Task: estimate the vdW-DF-cx result for O2Ru in P4_2/mnm.
Answer: spin moment per Ru atom 0.00 μB

Task: estimate the CAM-B3LYP result for zinc-blende SeZn in F-43m (structure from r2SCAN relaxation).
Answer: calculated energy gap 4.89 eV
Experiment gives it a band gap of 2.7 eV (zincblende, 298 K).

Q: What does vdW-DF-cx give for GaS9SbTb4 in Aea2?
A: The V/N is 21.4 Å³ per atom.
When GaS9SbTb4 (Aea2) is measured, the volume is 21.94 Å³/atom (293 K, diffraction).

Task: estimate the r2SCANh result for cubic BP.
Answer: Θ_D 1109 K
In the lab, it shows a Debye temperature of 985 K.

Task: estimate the DFT-PBE result for alpha-Mg.
Answer: V/N 22.9 Å³ per atom
Measurements on it find a volume of 23.24 Å³/atom (diffraction).

Task: estimate the HSEsol result for cubic Laves phase Cu2Mg.
Answer: enthalpy of formation -0.12 eV per atom
Measurements on it find a formation enthalpy of -34.79 kJ/mol (powder, solution calorimetry in liquid aluminium).

Task: estimate the revPBE result for rock-salt ClNa (remark: without LO-TO splitting).
Answer: highest optical phonon frequency at Γ 131 cm⁻¹
Experimentally, ClNa (Fm-3m) has a highest zone-centre phonon of 164 cm⁻¹ (film, far-infrared transmission).

Task: estimate the SCAN result for B2 ScAl in Pm-3m.
Answer: unit-cell edge length a 3.361 Å
When it is measured, a = 3.45 Å (CsCl type, 298 K).

Task: estimate the RPA result for rock-salt ClLi in Fm-3m (structure from r2SCAN relaxation).
Answer: enthalpy of formation -2.10 eV per atom
Experimentally, it has a formation enthalpy of -408.8 kJ/mol, or -2.118 eV/atom (cubic, 298 K).

Q: What does optB86b-vdW give for C15 ScAl2 in Fd-3m?
A: The enthalpy of formation is -0.50 eV per atom.
In the lab, it shows a formation enthalpy of -141.6 kJ/mol (reaction calorimetry).

Q: What does rev-vdW-DF2 give for B6Si in Pm-3m?
A: The V/N is 10.1 Å³ per atom.
In the lab, it shows a volume of 10.06 Å³/atom (diffraction).

Q: What does G0W0@r2SCAN give for rhombohedral AgO3Ta in R3c (structure from r2SCAN relaxation)?
A: The calculated energy gap is 3.65 eV.

Task: estimate the BLYP result for ottemannite S3Sn2 (remark: it relaxed far from the starting structure).
Answer: enthalpy of formation -0.36 eV per atom
When it is measured, the formation enthalpy is -63 kcal/mol (298 K).

Q: What does PBE0 give for AuCdCsS2 in Cmme (geometry: r2SCAN-rVV10)?
A: The calculated energy gap is 3.75 eV.
When AuCdCsS2 (orthorhombic) is measured, the band gap is 3.06 eV.

Q: What does SCAN give for fluorite-type AuIn2?
A: The longitudinal velocity of sound is 3.43 km s⁻¹, the v_T is 1.64 km s⁻¹ and the Θ_D is 194 K.
In experiments on it, the Debye temperature is 187 K (CaF2 type, calorimetric, extrapolated to 0 K).

Task: estimate the optB86b-vdW result for 3R-CuGaO2.
Answer: enthalpy of formation -1.44 eV per atom

Task: estimate the r2SCAN+D4 result for YAg2 in I4/mmm.
Answer: unit-cell edge length a 3.698 Å and c 9.199 Å
Measurements on it find a = 3.701, c = 9.201 Å (MoSi2 type).

Task: estimate the B3LYP result for BaCoF4 in Cmc21.
Answer: spin moment per Co atom 2.62 μB
As measured, it has an ordered moment of 3.4 μB (for Co, 4.7 K).

Q: What does RPBE give for C15 LaRu2 in Fd-3m?
A: The net magnetization is 0.00 Bohr magnetons per atom.

Task: estimate the r2SCAN+rVV10 result for corundum-type O3V2 in R-3c.
Answer: shear modulus (isotropic average) 92.3 GPa, polycrystalline elastic modulus E 242 GPa, aggregate Poisson's ratio 0.309, elastic stiffness constant C11 311 GPa, elastic stiffness constant C12 127 GPa and elastic stiffness constant C13 167 GPa
In experiments on O3V2 (R-3c), the shear modulus is 80.18 GPa (α-Al2O3 type (trigonal), single crystal, 273 K, Hill average, ultrasonic pulse), the Poisson's ratio is 0.294 (α-Al2O3 type (trigonal), single crystal, 298 K, Hill average, ultrasonic pulse), the C11 is 265 GPa (high-temperature metallic phase, 298 K), the C12 is 71 GPa (trigonal, single crystal, 293 K, ultrasonic) and the C13 is 148 GPa (trigonal, single crystal, 293 K, ultrasonic).

Task: estimate the HSEsol result for A15 V3Ge in Pm-3n.
Answer: net magnetization 0.28 Bohr magnetons per atom

Task: estimate the r2SCAN+D3 result for chalcopyrite ZnGeP2 in I-42d (remark: without LO-TO splitting).
Answer: highest optical phonon frequency at Γ 402 cm⁻¹
As measured, ZnGeP2 (I-42d) has a highest zone-centre phonon of 399 cm⁻¹ (optical phonon spectroscopy).

Task: estimate the evGW0 result for Na2In2GeSe6 in Cc (on the r2SCAN+rVV10 structure).
Answer: calculated energy gap 3.20 eV
Experimentally, it has a band gap of 2.47 eV (powder, UV-vis-NIR diffuse reflectance).

Q: What does vdW-DF-cx give for L12 YPt3 in Pm-3m?
A: The V/N is 16.9 Å³ per atom.
As measured, it has a volume of 16.84 Å³/atom (diffraction).

Q: What does HSEsol give for Ba3MgO9Sb2 in P6_3/mmc?
A: The calculated energy gap is 5.10 eV.

Q: What does DFT (LDA) give for Nb in Im-3m?
A: The shear modulus (isotropic average) is 23.2 GPa, the polycrystalline elastic modulus E is 66.9 GPa, the aggregate Poisson's ratio is 0.442, the elastic stiffness constant C11 is 276 GPa, the elastic stiffness constant C12 is 150 GPa and the elastic stiffness constant C13 is 150 GPa.
Experimentally, it has a shear modulus of 37.7 GPa, a Young's modulus of 103 GPa, a Poisson's ratio of 0.397 (bcc), a C11 of 247 GPa (bcc) and a C12 of 134 GPa (single crystal, 298 K, adiabatic).

Q: What does HSE06+D3 give for Na3AlF6 in P21/c?
A: The enthalpy of formation is -3.33 eV per atom.
Measurements on it find a formation enthalpy of -3317 kJ/mol, or -3.438 eV/atom (monoclinic, 298.15 K).

Q: What does DFT-HSE06 give for Na2O7Ti3 in P2_1/m?
A: The enthalpy of formation is -2.90 eV per atom.
In experiments on Na2O7Ti3 (P21/m), the formation enthalpy is -850 kcal/mol (298 K).

Q: What does r2SCAN+rVV10 give for LiAlO2 in P41212?
A: The longitudinal velocity of sound is 8.10 km s⁻¹, the v_T is 4.49 km s⁻¹ and the Θ_D is 681 K.
Experimentally, LiAlO2 (phase not stated) has a Debye temperature of 676 K (calorimetric, low-temperature heat capacity).

Q: What does vdW-DF3-opt2 give for NbRh3 in Pm-3m?
A: The shear modulus (isotropic average) is 157 GPa, the polycrystalline elastic modulus E is 393 GPa, the aggregate Poisson's ratio is 0.256, the elastic stiffness constant C11 is 424 GPa, the elastic stiffness constant C12 is 191 GPa and the elastic stiffness constant C13 is 191 GPa.

Task: estimate the G0W0 and the Bethe-Salpeter equation, for the lowest exciton, which may be dark or indirect result for Bi12SiO20 in I23 (on the r2SCAN structure) (remark: estimated for the indirect exciton, with the direct one at 3.84 eV).
Answer: calculated optical gap E_opt 3.53 eV
Measurements on Bi12SiO20 (I23) find a band gap of 3.25 eV (298 K).

Q: What does HSE06, corrected for spin-orbit coupling give for Al2Os in I4/mmm?
A: The calculated smallest direct gap is 2.07 eV.